DFT results

Calculations on CdSbS$_2$Br (space group C2/m, #12) (-1.5% uniaxial strain along [100]) with r2SCAN yield an energy relative to the unstrained cell of 0.760 meV/atom and a uniaxial stress, positive in tension of -0.644 GPa.
Calculations on Ba$_2$MnMoO$_6$ (space group I4/mmm, #139) with HSE06 (remark: not the ground state) yield a net moment of 0.50 μB per atom.
With PBE, we obtain for Zr$_2$HfC$_3$ (space group I4/mmm, #139) (on the lattice of Zr2TaC3) a resistivity times mean free path, ρλ (along c) of 31.75 10⁻¹⁶ Ω m².
With PBEsol, we obtain for Al$_2$PAs (space group P$\bar{4}$m2, #115) (P-4m2 order with 67% unlike pairs) an energy relative to the P-4m2 order with 22% unlike pairs of 0.859 meV/atom.
With revPBE, we obtain for a 2D form of NiSBr (+6% uniaxial strain along a shortest lattice vector, other dimensions held) a density of states within about 0.2 eV of the Fermi level of 0.723 states/eV per atom, an energy relative to the unstrained cell of 23.66 meV/atom and a uniaxial stress, positive in tension of 4.345 N/m.
With AM05, we obtain for Ti4Hf2C5 (space group R-3m) a density of states within about 0.4 eV of the Fermi level of 0.462 states/eV per atom.
Calculations on AgSbPCl (space group Amm2, #38) (at 4.5 GPa) with PBE+D3(BJ) yield a volume of 19.9 Å³ per atom.
Calculations on GaAl2InN4 (space group Pmm2) with PBE+D3(BJ) yield a density of 4.801 g/cm³, a mean distance to the nearest neighbour of 1.858 Å, a lattice constant a of 3.269 Å, a lattice constant b of 5.430 Å, a lattice constant c of 5.738 Å and a mean distance from the In site to its first shell of neighbours of 2.005 Å.
Calculations on CaBi$_3$ (space group Pm$\bar{3}$m, #221) with PBEsol yield a volume of 29.7 Å³ per atom.
Calculations on Al$_7$P$_4$As$_3$ (space group Cm, #8) with GFN1-xTB (tight binding) yield a volume of 21.5 Å³ per atom.
Calculations on hexagonal WSi2 (space group P6222) (+2% biaxial strain in the (11-20) plane) with PET-MAD-S 1.6 (machine-learned potential) yield a volume of 13.7 Å³ per atom. In the lab, unstrained WSi2 (I4/mmm) shows a volume of 13.48 Å³/atom (diffraction).
Calculations on Sn$_2$Ge$_3$Si$_3$ (space group Cm, #8) with MACE-MPA-0 (machine-learned potential) yield a volume of 24.8 Å³ per atom.
With PET-MAD-S 1.6 (machine-learned potential), we obtain for Sc7InN8 (space group C2/m) (-1% biaxial strain in the (010) plane) an energy relative to the unstrained cell of 3.212 meV/atom and a mean in-plane stress, positive in tension of -4.598 GPa.
With GLLB-SC, we obtain for Mg2Cd4Se3Te3 (space group P3m1) (at 3 GPa) a theoretical band gap of 1.47 eV.
With PBE+U, we obtain for Eu3Cu4Ga7 (space group C2/m) an energy of formation of -0.32 eV per atom.
Calculations on Ge$_3$Si$_5$ (space group Amm2, #38) (-1% biaxial strain in the (100) plane) with GFN1-xTB (tight binding) yield a lowest optical phonon at the zone centre (negative if imaginary) of 62.98 cm⁻¹.
With PBE+U, we obtain for Li2CdVF7 (space group Imma) a volume of 13.0 Å³ per atom.
Calculations on CdBeSeTe (space group P3m1, #156) with PBE (remark: doubtful: it includes the strain energy of another functional's geometry) yield an energy of formation of -0.33 eV per atom.
With r²SCAN+rVV10, we obtain for Mo$_2$STe$_3$ (space group Imm2, #44) (+1% biaxial strain in the (010) plane) a lattice constant a of 3.477 Å, a lattice constant b of 28.13 Å, a lattice constant c of 5.997 Å, a density of 6.870 g/cm³, a mean distance to the nearest neighbour of 2.624 Å and a shortest distance from Te to its first shell of neighbours of 2.705 Å.
With PBEsol, we obtain for Co$_3$S$_4$ (space group Fd$\bar{3}$m, #227) (+3.6% shear strain between [110] and [001]) a density of states within about 0.4 eV of the Fermi level of 0.652 states/eV per atom.
Calculations on Hf5C2N3 (space group I4/mmm) (+2.4% uniaxial strain along [001]) with PBEsol yield a volume of 11.9 Å³ per atom.
With PBE+D3(BJ), we obtain for AuCl (space group P42/ncm) (remark: doubtful) a mean distance to the nearest neighbour of 2.335 Å, a lattice constant c of 10.76 Å and a mean distance from the Cl site to its 2 nearest neighbours of 2.335 Å.
With PBE, we obtain for Pt2NiCu3 (space group P-3m1) (-2% biaxial strain in the (0001) plane) a volume of 13.0 Å³ per atom.
With PBEsol, we obtain for Ni$_2$In$_3$ (space group P$\bar{3}$m1, #164) (at 16 GPa) a lattice constant a of 4.187 Å, a lattice constant c of 5.116 Å, a density of 9.874 g/cm³, a mean distance to the nearest neighbour of 2.535 Å, a shortest distance from Ni to its first shell of neighbours of 2.526 Å and a longest distance from Ni to its first shell of neighbours of 2.826 Å. As measured, Ni2In3 (δ', D5_13, P-3m1) at ambient pressure has a = 4.387, c = 5.295 Å.
With AM05, we obtain for Ba$_3$Mg$_2$Hf$_3$As$_{10}$ (space group Amm2, #38) a theoretical band gap of 0.00 eV.
With PET-OMAD-S+D3(BJ) (machine-learned potential), we obtain for YSc5GaN7 (space group Cm) (+2.4% biaxial strain in the (001) plane) an energy relative to the unstrained cell of 16.09 meV/atom and a mean in-plane stress, positive in tension of 9.232 GPa.
With PBE, we obtain for MgGa2As2 (space group Cmmm) (on the lattice of CdGa2As2) (remark: doubtful) a density of states within about 0.2 eV of the Fermi level of 0.364 states/eV per atom.
Calculations on GaB$_3$N$_2$P$_2$ (space group Cm, #8) with r²SCAN+D3(BJ) yield a density of states within about 0.2 eV of the Fermi level of 0.142 states/eV per atom.
With r²SCAN+rVV10, we obtain for LuTaO$_4$ (space group Pc, #7) an energy of formation of -3.56 eV per atom.
Calculations on Si2GeC (space group P-4m2) (+1.6% uniaxial strain along [110], other dimensions held) with LDA yield a density of states within about 0.2 eV of the Fermi level of 0.203 states/eV per atom, a mean Fermi velocity of 4.934 10⁵ m/s, an energy relative to the unstrained cell of 2.219 meV/atom and a uniaxial stress, positive in tension of 3.072 GPa.
With PBEsol, we obtain for AlInN$_2$ (space group P4/mmm, #123) a volume of 10.7 Å³ per atom.
Calculations on Ti$_3$Se$_4$ (space group C2/m, #12) with PBEsol yield a net moment of 0.03 μB per atom.